First-principles data

formula  symmetry  system  functional  remark  computed band gap E$_{g}$ [eV]  measured
LaGe$_{2}$SbTe$_{5}$  P3m1  -  HSEsol  -  0.87  -
HfZrSi$_{2}$O$_{8}$  Amm2  at a pressure of 6 GPa  GW (G0W0@PBE)  -  4.17  -
HgGeSe2  Pmn21  -1.2% biaxial strain in the (001) plane  HSE  doubtful  0.81  -
AgNbO3  P4/mbm  +1% biaxial strain in the (001) plane  GGA-PBEsol  -  0.88  unstrained AgNbO3 (phase not stated): band gap 2.86 eV
baddeleyite (ZrO$_{2}$)  -  -  PBE0@PBE  -  6.32  band gap 5.83 eV (monoclinic, direct)
Cd2HfSnO6  I4mm  at 6 GPa  GGA-PBEsol  -  0.27  -
Si2N2O  Cmc21  -1% uniaxial strain along [100]  HSE06@PBE  -  6.47  -
4H-SiC  P6$_{3}$mc  -0.5% (10$\bar{1}$0) biaxial strain  GGA-PBEsol  -  2.09  unstrained SiC (4-layer polytype, P63mc): band gap 3.27 eV (optical)
GaS  -  sheet  GGA-PBE  -  2.27  -
h-MgO  -  -  GW (G0W0@PBE)  -  5.63  MgO (rock-salt, Fm-3m): band gap 7.8 eV (approximate)
ordered InP$_{0.5}$As$_{0.5}$  P$\bar{4}$m2  -  HSE  -  0.73  -
HgMgSe2  R3m  -  GGA-PBEsol  -  0.21  -